First-principles data

Compound & Space group & Theory & Remark & Formation energy from the elements [eV per atom] & expt. \\
\hline
AlB2-type B2Y & - & r2SCAN+D4 & - & -0.66 & - \\
Bi2Ga4O9 & Pbam & MS2 & - & -1.67 & - \\
Cs2Ge3S8Zn & #14 & LAK & it relaxed far from the starting structure & -0.89 & - \\
CuHgO6Se2 & #14 & revPBE+D3 & - & -0.56 & - \\
O7Ti2Yb2 & #227 & r2SCAN0 & - & -3.67 & - \\
CeIn3 & Pm-3m & PET-OMATPES (a learned potential that was trained on r2SCAN), at its own relaxed structure and not DFT's & - & -0.55 & formation enthalpy -47.88 kcal/mol (AuCu3 type, 298 K, DTA) \\
O5Sb2 & #15 & LDA & - & -1.56 & formation enthalpy -971.9 kJ/mol, or -1.439 eV/atom (298 K, Barin thermochemical tables) \\
Cd2Sb2Sr & #164 & BEEF-vdW & - & -0.52 & - \\
dolomite C2CaMgO6 & #148 & PBE0 & - & -2.25 & formation enthalpy -2324.5 kJ/mol (dolomite, 298 K) \\
Al6BeO10 & #14 & r2SCAN0 & - & -3.35 & Al6BeO10 (phase not stated): formation enthalpy -5624 kJ/mol (298 K) \\
LaCuOTe & P4/nmm & vdW-DF3-opt2 & - & -1.98 & - \\
C40 NbSi2 & - & revPBE & - & -0.54 & formation enthalpy -32.1 kcal/mol, or -0.464 eV/atom (298 K) \\